First-principles data

(110)-oriented NbP surface (space group I4_1md), 5.9 Å thick layer | DFT-PBE (remark: doubtful: it includes the strain energy of another functional's geometry) | surface energy 2.16 J/m2
SnPt3S4Se4 (space group P2/m) | HSEsol | calculated widest gap near the Fermi level 0.622 eV | calculated gap between filled and empty levels 0.622 eV
(11-20)-oriented AlBN2 surface (space group R3m), 5.7 Å thick layer | PBEsol+D3(BJ) (remark: doubtful: it includes the strain energy of another functional's geometry) | surface energy 1.40 J/m2
KMo2AgC2 (space group P-6m2) | PET-OMat-S (machine-learned potential) | lowest optical phonon at the zone centre (negative if imaginary) 58.95 cm⁻¹
Sb2WO6 (space group P-1), Cl-on-O substitution (Cl_O) (site 12 of 12), site fraction 1/24 | DFT-HSE06 | calculated widest gap near the Fermi level 1.121 eV | calculated gap between filled and empty levels 0.000 eV [observed: Sb2WO6 (P-1): band gap 2.38 eV (nanostructure, UV-vis absorption edge of a suspension)]
α-MoSi2 (space group I4/mmm), (001) surface, 3.9 Å film | DFT (LDA) | work function 4.51 eV [observed: MoSi2 (I4/mmm): work function 4.73 eV]
Zr2CSn MAX phase, B-on-C substitution (B_C), site fraction 1/8 | PET-MAD-S 1.6 (machine-learned potential) | substitution energy 0.93 eV
Co2NiCl5Br (space group Cm) | vdW-DF2 | volume 23.4 Å³/atom